{"formula": "Ge3Si5", "sg": "Pmm2", "xc": "DFT-PBEsol", "volume per atom [A^3/atom]": 21}
{"formula": "TaWC2", "sg": "P4/mmm", "xc": "PET-OMAD-S (machine-learned potential)", "volume per atom [A^3/atom]": 11}
{"formula": "Ni2Pd4Ge2Si", "sg": "Pm", "xc": "DFT-PBE", "volume per atom [A^3/atom]": 14}
{"formula": "stannite CZGeSe", "sg": "I-42m", "xc": "DFT-PBEsol", "volume per atom [A^3/atom]": 21, "observed": "volume 21.73 Å³/atom (diffraction)"}
{"formula": "YLaCl6", "sg": "P-6", "case": "+3% biaxial strain in the (0001) plane", "xc": "DFT-PBEsol", "me* [m_0]": 2.28}
{"formula": "BaCoF4", "sg": "Cmc21", "case": "+1% equibiaxial strain in (001), other strain components zero", "xc": "DFT-r2SCAN", "maximum site-projected spin moment [Bohr magnetons]": 2.769, "strain energy [meV per atom]": 0.774, "average in-plane normal stress (+ tensile, − compressive) [GPa]": 1.482, "observed": "unstrained BaCoF4 (Cmc21): ordered moment 3.4 μB (for Co, 4.7 K)"}
{"formula": "Ta2W2Mo3", "sg": "C2/m", "case": "biaxially strained by -0.8% in the (001) plane", "xc": "DFT-r2SCAN", "a [Å]": 18.17, "b-axis length [Å]": 4.481, "unit-cell parameter c [Å]": 2.806, "theoretical density [g/cc]": 14.87, "average distance from each atom to its closest neighbor [Å]": 2.732, "minimum first-shell distance around Ta [Å]": 2.730}
{"formula": "AlB3N4", "sg": "P-4m2", "case": "+3% equibiaxial strain in (110), other strain components zero", "xc": "DFT-r2SCAN", "calculated band gap [eV]": 3.6}